PET-MAD-S 1.6 (machine-learned potential) gives MgZnF4 (I41/amd) a ΔHf of -3.09 eV/atom.
vdW-DF-C09 predicts that NbPCl (P-6m2, no. 187) (external pressure of 6 GPa) has an electronic density of states near the Fermi level (within about 0.4 eV) of 0.598 states/eV per atom.
DFT-PBEsol predicts that AgCuBr2 (P3m1, no. 156) has an average volume per atom of 25.1 Å3/atom.
LAK predicts that Mo3ReS5Se3 (P3m1) has an electronic density of states near the Fermi level (within about 0.4 eV) of 0.144 states/eV per atom, a spin polarization near the Fermi level of 75.52 % and a max. atomic spin moment ms of 1.075 Bohr magnetons.
DFT-PBEsol predicts that ZrCoBi (F-43m) (+0.75% uniaxial strain along [110]) has an average volume per atom of 19.3 Å3/atom.
DFT (r2SCAN) predicts that GaAl5P3As3 (P3m1) has a theoretical direct band gap of 1.994 eV.
DFT-PBE gives LuTiFe11C (Imm2, no. 44) a max. atomic spin moment ms of 2.540 Bohr magnetons.
DFT-PBE gives In2GaAlO6 (R3, no. 146) a ΔHf of -1.91 eV/atom.
DFT-PBE gives Ca2PbF6 (P-3m1, no. 164) ((11-20) biaxial strain, ε = +1%) a strain perpendicular to the (11-20) plane of -1.034 %.
DFT (r2SCAN) predicts that wurtzite zinc sulfide (P63mc, no. 186) (remark: without LO-TO splitting) has a top zone-centre optical mode of 342 cm^-1. As measured, ZnS (F-43m) has a highest zone-centre phonon of 276.9 cm⁻¹ (inelastic neutron scattering at room temperature).
DFT (r2SCAN) gives vacancy-ordered double perovskite cesium hexachlorostannate (Fm-3m, no. 225) a density of 3.469 g/cc, an average nearest-neighbor distance of 2.731 Å, a lattice parameter a of 10.46 Å and a ⟨d⟩ from the Cs site to its 12 NNs of 3.701 Å. Experimentally, Cs2SnCl6 (Fm-3m) has a = 10.355 Å (powder, diffraction).
r2SCAN+rVV10 predicts that ZnGeN2 (P-6m2) has an electronic density of states near the Fermi level (within about 0.2 eV) of 0.347 states/eV per atom and a mean carrier speed at the Fermi energy of 3.361 10⁵ m/s.